Simulation summary

| formula | symmetry | system | theory | remark | result | lab value |
|---|---|---|---|---|---|---|
| C4H12AuN2O6 | C2/c | - | HSE06+D3(BJ) | - | near-Fermi-level density of states (DOS, window half-width ≈ 0.4 eV) 0.110 states/eV per atom | - |
| Co2C | Pbcn | - | PBEsol | - | near-Fermi-level density of states (DOS, window half-width ≈ 0.4 eV) 1.088 states/eV per atom; Voigt–Reuss–Hill shear modulus 97.66 GPa; Young's modulus (Voigt–Reuss–Hill average) 264.3 GPa; ν (Hill average) 0.353; longitudinal wave velocity of the polycrystalline aggregate 7.244 km s⁻¹; transverse wave speed cT in a polycrystalline solid 3.451 km s⁻¹ | - |
| HfTaNb2Ni4Si8 | I4mm | collinear AFM, moments changing sign from one (101) plane to the next | HSEsol | - | near-Fermi-level density of states (DOS, window half-width ≈ 0.4 eV) 0.283 states/eV per atom; spin polarisation in the vicinity of the Fermi level -7.94 %; maximum local spin moment 0.512 μ_B | - |
| D024 TiPt3 | - | +2.25% [0001]/[11-20] shear strain | r2SCAN | - | near-Fermi-level density of states (DOS, window half-width ≈ 0.4 eV) 0.500 states/eV per atom; strain energy per atom 2.266 meV atom⁻¹; τ 2.107 GPa | - |
| Ru6Cu2IrCo6 | Cm | - | r2SCAN | not the ground state | near-Fermi-level density of states (DOS, window half-width ≈ 0.4 eV) 0.996 states/eV per atom; spin polarisation in the vicinity of the Fermi level -9.64 %; maximum local spin moment 2.055 μ_B | - |
| HfTi2Zn2Al2 | C2/m | +1.5% biaxial strain in the (001) plane | r2SCAN | doubtful: the average over energy may be far from the value at the Fermi level itself, and can even change the other way | near-Fermi-level density of states (DOS, window half-width ≈ 0.4 eV) 0.699 states/eV per atom | - |
| SrCaNb2O6 | Pmn21 | +2.25% uniaxial strain along [010], other dimensions held | WC | - | near-Fermi-level density of states (DOS, window half-width ≈ 0.4 eV) 0.304 states/eV per atom | - |
| Co5Al6 | Immm | - | LDA | - | near-Fermi-level density of states (DOS, window half-width ≈ 0.4 eV) 0.468 states/eV per atom | - |
| Nb7Ni | R-3m | with the lattice vectors of Nb7Pt | r2SCAN | - | near-Fermi-level density of states (DOS, window half-width ≈ 0.4 eV) 0.978 states/eV per atom | - |
| Mo3TiS7Te | Pm | - | optPBE-vdW | - | near-Fermi-level density of states (DOS, window half-width ≈ 0.4 eV) 0.409 states/eV per atom | - |
| BaAg2SnSe4 | I-4 | - | PBEsol | doubtful: the cell's symmetry or starting geometry may have kept it from a lower structure | near-Fermi-level density of states (DOS, window half-width ≈ 0.4 eV) 0.391 states/eV per atom; E − E(I-42m ordering) 111.2 meV atom⁻¹ | - |
| Ba3Fe2GeO9 | P-3m1 | on the lattice of Ba3Fe2SnO9 | r2SCAN | - | near-Fermi-level density of states (DOS, window half-width ≈ 0.4 eV) 0.327 states/eV per atom; spin polarisation in the vicinity of the Fermi level -1.53 %; maximum local spin moment 3.518 μ_B | - |
| Bi6Se5 | C2/m | - | AM05 | - | near-Fermi-level density of states (DOS, window half-width ≈ 0.4 eV) 0.437 states/eV per atom | - |
| Nb2Ni2GeSi | Pmc21 | - | LDA | - | near-Fermi-level density of states (DOS, window half-width ≈ 0.4 eV) 0.628 states/eV per atom | - |
| Ti6Nb3FeCo2 | Cmmm | - | mBEEF | - | near-Fermi-level density of states (DOS, window half-width ≈ 0.4 eV) 0.834 states/eV per atom; spin polarisation in the vicinity of the Fermi level 2.52 %; maximum local spin moment 1.230 μ_B | - |
| Ba2SrCu3As3 | R32 | uniaxially strained by -0.5% along [11-20] | vdW-DF2 | - | near-Fermi-level density of states (DOS, window half-width ≈ 0.4 eV) 0.284 states/eV per atom | - |
| Sc7Ni2Te2 | Imm2 | uniaxially strained by -1.5% along [100] | PBEsol | - | near-Fermi-level density of states (DOS, window half-width ≈ 0.4 eV) 0.925 states/eV per atom; strain energy per atom 1.483 meV atom⁻¹; uniaxial stress (+ tensile, − compressive) -1.542 GPa | - |
| Hf4ZrTi3O4 | Cm | - | HSE06 | - | near-Fermi-level density of states (DOS, window half-width ≈ 0.4 eV) 0.228 states/eV per atom | - |
| Ba3NiRu2Ir3As6 | F222 | - | rev-vdW-DF2 | - | near-Fermi-level density of states (DOS, window half-width ≈ 0.4 eV) 0.579 states/eV per atom | - |
| Y5HfN6 | C2/m | - | AM05 | - | near-Fermi-level density of states (DOS, window half-width ≈ 0.4 eV) 0.123 states/eV per atom | - |
| Bi2SbS4 | Imma | [100] axis strained by +2%, remaining dimensions unchanged | PBEsol | - | near-Fermi-level density of states (DOS, window half-width ≈ 0.4 eV) 0.340 states/eV per atom; strain energy per atom 2.208 meV atom⁻¹; uniaxial stress (+ tensile, − compressive) 1.356 GPa | - |
| Y3Cu4Ge4 | Immm | - | MS-PBEl | doubtful: the average over energy may be far from the value at the Fermi level itself, and can even change the other way | near-Fermi-level density of states (DOS, window half-width ≈ 0.4 eV) 0.232 states/eV per atom | - |
| Ga2AlN2P | P63mc | uniaxially strained by -1.5% along [1-100] | rev-vdW-DF2 | - | near-Fermi-level density of states (DOS, window half-width ≈ 0.4 eV) 0.069 states/eV per atom; strain energy per atom 1.479 meV atom⁻¹; uniaxial stress (+ tensile, − compressive) -2.339 GPa | - |
| Zr10CrW | P-1 | ε_biax = +1.6% in the (001) plane, all other strains zero | HISS | - | near-Fermi-level density of states (DOS, window half-width ≈ 0.4 eV) 0.916 states/eV per atom | - |
| WSiO4 | Pmm2 | Pmm2-type order, 40% pairs of dissimilar atoms | PBEsol | - | near-Fermi-level density of states (DOS, window half-width ≈ 0.4 eV) 0.236 states/eV per atom; E − E(I41md ordering) -42.35 meV atom⁻¹ | - |
| VP2O6F2 | P-3 | - | r2SCAN | - | near-Fermi-level density of states (DOS, window half-width ≈ 0.4 eV) 0.224 states/eV per atom; spin polarisation in the vicinity of the Fermi level 100 %; maximum local spin moment 1.063 μ_B | - |
| AgCd5 | I4/mcm | - | r2SCAN-L | - | near-Fermi-level density of states (DOS, window half-width ≈ 0.4 eV) 0.320 states/eV per atom | - |
| TiCoNiAl | P4/nmm | - | r2SCAN | - | near-Fermi-level density of states (DOS, window half-width ≈ 0.4 eV) 0.716 states/eV per atom | - |
| Ni4Mo3WS16 | C2 | - | PBEsol | - | near-Fermi-level density of states (DOS, window half-width ≈ 0.4 eV) 0.564 states/eV per atom | - |
| Ni2Mo3O8 | P63mc | (0001)-plane biaxial strain: +2% | MS-PBEl | doubtful: a label or description may not fit the structure that was computed | near-Fermi-level density of states (DOS, window half-width ≈ 0.4 eV) 0.298 states/eV per atom; spin polarisation in the vicinity of the Fermi level -53.14 %; maximum local spin moment 1.645 μ_B | unstrained Ni2Mo3O8 (hexagonal, polar honeycomb M2Mo3O8 type, P63mc): ordered moment 1.1 μB (single crystal, for Ni, 2 K, single-crystal neutron diffraction) |
| Ti4CoNiAl5 | Pm | -3% biaxial strain in the (010) plane, other dimensions held | HSE06 | - | near-Fermi-level density of states (DOS, window half-width ≈ 0.4 eV) 0.365 states/eV per atom; strain energy per atom 29.48 meV atom⁻¹; average in-plane stress (σxx + σyy)/2 (tensile > 0) -11.07 GPa | - |
| MnGaGe | P4/nmm | spin-polarized, FM | r2SCAN-L | - | near-Fermi-level density of states (DOS, window half-width ≈ 0.4 eV) 0.484 states/eV per atom; spin polarisation in the vicinity of the Fermi level 21.35 %; maximum local spin moment 2.528 μ_B | MnGaGe (Cu2Sb type, P4/nmm): ordered moment 1.66 μB (for Mn, M(I) site) |